| compound | symmetry | system | method | remark | result | experimental value |
|---|---|---|---|---|---|---|
| NbVO5 | Cc | N substituting for O (N_O) (site 5 of 5), 1 out of 20 | DFT-r2SCAN | doubtful: it includes the strain energy of another functional's geometry | ΔE_sub 4.93 eV | - |
| Fe2CoNi | P4/mmm | - | DFT-PBE | - | DOS within ~0.2 eV of EF 1.187 states/eV per atom; average band velocity magnitude at EF 2.261 10⁵ m/s; degree of spin polarisation around EF -76.92 %; largest local magnetic moment (spin contribution) 2.691 Bohr magnetons | - |
| Ga4N2PAs | P3m1 | Cd substituting for Ga (next to 4 N), 25% Cd | DFT-PBE | - | DOS within ~0.4 eV of EF 0.240 states/eV per atom | - |
| Mg2Cd6Se4Te3S | Cm | - | DFT-PBEsol | - | electron effective mass m* 0.09 m0 | - |
| Zr3MoC4 | C2/m | - | SCAN | - | DOS within ~0.4 eV of EF 0.318 states/eV per atom | - |
| Be4CuAl | Cm | neutral Cu antisite on the Be site (Cu_Be) (12-fold site), referenced to the elemental phases, 36 atoms per supercell, biaxial ε∥ = -4.5% in (110) | PET-OMAD-S (machine-learned potential) | - | formation energy E_f -0.38 eV | - |
| B20 PtAl | P213 | (001) surface, 4.9 Å film | DFT-PBE | - | E_surf 1.38 J m-2 | - |
| YCl (yttrium monochloride) | R-3m | sheet, thickness 1 layer | DFT (LDA) | - | total DOS at the Fermi energy 1.921 states/eV per atom | - |
| Bi2O2S (bismuth oxysulphide) | I4/mmm | N substituting for O (N_O), 1 out of 10 | DFT-PBEsol | doubtful | total magnetization of the cell 1 Bohr magnetons | - |
| WMoS3Se | Pm | sheet, 1 layer | r2SCAN+rVV10 | doubtful | E_vac − E_CBM 4.15 eV | - |
| Si4Ge3Sn | R3m | neutral Si antisite on the Ge site (Si_Ge) (site 2 of 3), 32-atom host supercell, chemical potentials taken from the elemental phases | SevenNet-l3i5 (machine-learned potential) | - | formation energy E_f 0.04 eV | - |
| xenotime YPO4 | I41/amd | (110) surface, 12.2 Å film | r2SCAN+rVV10 | - | E_vac − E_CBM 2.22 eV | - |
| (110)-oriented ZrSSe surface | Imma | d_slab = 10.7 Å | DFT-r2SCAN | - | calculated Eg^dir 0.882 eV | - |
| Na3In2CoO6 | C2/m | - | DFT-r2SCAN | - | cell volume per atom 11.4 Å³/atom | - |
| WMoTe4 | Pmma | - | r2SCAN+rVV10 | - | calculated band gap 0.87 eV | - |
| NaHg2 | P6/mmm | - | PET-OMat-S (machine-learned potential) | - | formation energy per atom -0.25 eV atom⁻¹ | formation enthalpy -78.24 kJ/mol, or -0.2703 eV/atom (powder, 291 K, calorimetry) |
| InTe (indium(II) telluride) | I4/mcm | Se substituting for Te (Se_Te), 25% Se doping, +1% biaxial strain in the (001) plane | DFT-PBEsol | - | lattice parameter along the a axis 8.416 Å; lattice constant c 6.898 Å; avg. dopant–NN distance (2 neighbors) 2.626 Å; ΔV_atom/V_atom -1.636 % | - |
| (100)-oriented ZrNiSi2 surface | Pmn21 | d_slab = 7.7 Å | DFT-PBEsol | - | E_surf 1.59 J m-2 | - |
| HfTiSi2 | P21/m | (110) surface, 9.0 Å film | DFT-PBE | - | work function Φ 3.36 eV | - |
| (010)-oriented NaLiSb2Se4 surface | Cm | d_slab = 11.5 Å | HSE06@PBE | - | VBM depth below vacuum 5.05 eV | - |
| InP | P63/mmc | (10-10) surface, 10.1 Å film | PET-OMat-S (machine-learned potential) | - | E_surf 0.51 J m-2 | InP (F-43m): surface energy 0.86 J/m² ((110) face, fracture surface energy) |
| In2Ga4SeS5 | - | neutral Ga vacancy defect (Vac_Ga) (site 3 of 4) in a sheet, 36-atom supercell | DFT-PBE | - | calculated largest eigenvalue gap in the neighborhood of the Fermi level 1.073 eV; calculated highest occupied to lowest unoccupied eigenvalue gap 0.000 eV | - |
| YAlO3 (yttrium monoaluminate) | R-3c | - | MS2 | - | hole effective mass mh* harmonically averaged over directions 0.951 m0 | - |
| fluorite-type lutetium dihydride | Fm-3m | Y substituting for Lu (Y_Lu), 1 out of 8 | DFT-r2SCAN | - | DOS within ~0.4 eV of EF 0.186 states/eV per atom | - |
| HfZr3CN3 | P3m1 | O substituting for N (O_N) (next to 1 C, 3 Hf, 1 N and 3 Zr), 8.33% O substitution | DFT-r2SCAN | - | DOS within ~0.4 eV of EF 0.231 states/eV per atom | - |
| (001)-oriented GeSiN2O surface | P21 | d_slab = 9.6 Å | DFT-HSE06 | - | VBM depth below vacuum 7.40 eV | - |
| Na6MgO4 | P63mc | neutral Mg vacancy, 44-atom cell | DFT-r2SCAN | - | calculated largest eigenvalue gap in the neighborhood of the Fermi level 2.382 eV; calculated highest occupied to lowest unoccupied eigenvalue gap 0.000 eV | - |
| MnCu | R-3m | (10-10) surface, 3.5 Å film | DFT-PBEsol | doubtful | E_surf 2.69 J m-2 | - |
| Ta3Nb2C5 | C2/m | Hf substituting for Ta (Hf_Ta) (site 2 of 2), 16.7% Hf substitution | DFT-PBEsol | - | DOS within ~0.4 eV of EF 0.326 states/eV per atom | - |
| In4O3Te3 | Cm | - | DFT-PBEsol | - | lattice parameter along the a axis 13.74 Å; unit-cell parameter b 4.173 Å; lattice constant c 7.957 Å; volumetric mass density 6.493 g/cm3; average nearest-neighbor distance 2.342 Å; angle β between the conventional lattice vectors a and c 93.52 deg | - |
| SnSi3O8 | C2 | - | DFT-r2SCAN | - | cell volume per atom 15.1 Å³/atom | - |
| BC2N | P2221 | O substituting for N (O_N), -0.8% biaxial strain in the (010) plane, 1/8 doping | MACE-MPA-0 (machine-learned potential) | - | ΔE_sub 0.26 eV | - |